DFT results

We ran DFT-PBE on VNbTaN$_3$ in #174 ((0001) plane strained biaxially by -4.5%) and found that its atomic volume is 10 Å³/atom.
We ran DFT-PBEsol on TiCrP in P-62m (at 5 GPa) and found that its atomic volume is 12 Å³/atom. Experiment gives TiCrP (P-62m) at ambient pressure a volume of 12.96 Å³/atom (diffraction).